Computed values

TaVO5 [P21/m] by DFT-r2SCAN -> average volume per atom 12.9 Å3/atom; vs lab value: TaVO5 (Pnma): volume 16.19 Å³/atom (diffraction)
tetradymite-type Bi2Te2Se, 2D sheet, 1L by r²SCAN+D3(BJ) -> VBM depth below vacuum 5.63 eV
InAlSbAs [P3m1], neutral In vacancy (next to 4 Sb), 36-atom cell, from the pure elements by PBEsol+D3(BJ) (remark: doubtful: it includes the strain energy of another functional's geometry) -> E_form 1.58 eV
EuGe2-type CaSi2(11-20) surface [P-3m1], 15.5 Å thick layer by DFT (LDA) -> electronic density of states near the Fermi level (within about 0.2 eV) 0.264 states/eV per atom
SnSi4CGe4 [Cm], neutral Ge vacancy (V_Ge) (site 4 of 4), supercell of 30 atoms by DFT-PBEsol -> average displacement of first-nearest-neighbor atoms away from the defect site -0.557 Å, largest displacement of a host atom 0.955 Å
ordered Si0.5Sn0.5(001) surface [Pmma], 12.2 Å slab, dangling bonds saturated with H by DFT-PBE -> VBM depth below vacuum 4.45 eV
cubic InP(110) surface [F-43m], 12.5 Å thick layer by DFT (LDA) (remark: doubtful: it includes the strain energy of another functional's geometry) -> γ_surf 0.79 J m⁻²; vs lab value: surface energy 0.86 J/m² ((110) face, fracture surface energy)
Sr2TiRuO6 [I4/m] by MACE-MPA-0 (machine-learned potential) -> average volume per atom 12.5 Å3/atom
Ru3Sb [Pm-3m] by DFT-r2SCAN -> electronic density of states near the Fermi level (within about 0.2 eV) 1.567 states/eV per atom
TiNbO4(100) surface [P-421m], 4.8 Å thick layer by MACE-MPA-0 (machine-learned potential) -> γ_surf 0.77 J m⁻²
ordered Ta2.5Nb0.5B2 [P4/m] by PET-OMat-S (machine-learned potential) -> formation energy -0.66 eV atom⁻¹
WMo [Imma], (001) surface, 13.5 Å film by DFT-PBE (remark: doubtful) -> electronic density of states near the Fermi level (within about 0.2 eV) 0.683 states/eV per atom
Ag3Pb3AuSb [Pmm2] by DFT-PBE -> electronic density of states near the Fermi level (within about 0.4 eV) 0.387 states/eV per atom
HfZrMo4 [F-43m], W substituting for Mo, 6.25% W by WC -> electronic density of states near the Fermi level (within about 0.4 eV) 0.584 states/eV per atom
TiSi2-type TiGe2(001) surface, 4.4 Å thick layer by DFT-PBEsol -> work function Φ 3.88 eV
CdIn2O4 [I41/amd], Cd-site Al (Al_Cd), 1 in every 4 substituted by DFT-PBEsol (remark: doubtful) -> ΔE_sub -2.95 eV
FeSb2, thin film exposing the (010) face, ~10 Å thick by DFT-PBE -> cell length a 3.319 Å, b 5.745 Å, ⟨d_NN⟩ 2.563 Å, vertical distance between the top and bottom atoms 8.585 Å
AlTaO4(001) surface [C2/m], 12.3 Å thick layer by DFT-PBE (remark: doubtful: it includes the strain energy of another functional's geometry) -> γ_surf 0.65 J m⁻²
cubic CsPbBr3 by DFT-r2SCAN -> hole effective mass m_h* harmonically averaged over directions 0.176 m_0; vs lab value: CsPbBr3 (Pnma): hole mass 0.26 m_e (angle-resolved photoelectron spectroscopy)
MgInPO5 [P21/c] by DFT-PBEsol -> formation energy -2.24 eV atom⁻¹
CoNi3Si2(010) surface [P21/m], 7.3 Å thick layer by DFT-PBE (remark: doubtful: it includes the strain energy of another functional's geometry) -> γ_surf 2.07 J m⁻²
Al4AsP3 [Pm] by DFT (LDA) -> average volume per atom 21.2 Å3/atom
FeCoNi [P3m1], Pt substituting for Fe, 1 in 9 by DFT-PBEsol -> cell length a 2.480 Å, c 6.113 Å, avg. dopant–NN distance (12 neighbors) 2.527 Å, atomic volume change ΔΩ/Ω_0 1.774 %
RhCo [P-6m2] by DFT-r2SCAN (remark: doubtful: it includes the strain energy of another functional's geometry) -> formation energy 0.01 eV atom⁻¹
TiFeB2 [Pmn21], (100) surface, 9.1 Å film by DFT-PBE (remark: not the ground state) -> work function Φ 4.14 eV
ThRu2B2 [Fddd] by DFT-r2SCAN -> electronic density of states near the Fermi level (within about 0.2 eV) 0.285 states/eV per atom
SnSi5(11-20) surface [P3m1], 7.9 Å slab, dangling bonds saturated with H by DFT-HSE06 -> calculated minimum direct energy gap 1.816 eV
Pt3NiSi4 [Pm] by DFT-r2SCAN -> electronic density of states near the Fermi level (within about 0.4 eV) 0.259 states/eV per atom
Al2CO [R3m], (11-20) surface, 4.8 Å film by DFT-PBEsol -> γ_surf 1.61 J m⁻²
Fe2Co6PdPtNi6 [I-42m] by EAM (force field) -> K_0 175 GPa
GaAl2P3 [C222], Al-site Sn (Sn_Al) (site 1 of 3), 1 in every 8 substituted by DFT-PBEsol -> ΔE_sub 1.95 eV
TaMoN2 [P3m1] by DFT-r2SCAN -> electronic density of states near the Fermi level (within about 0.4 eV) 0.346 states/eV per atom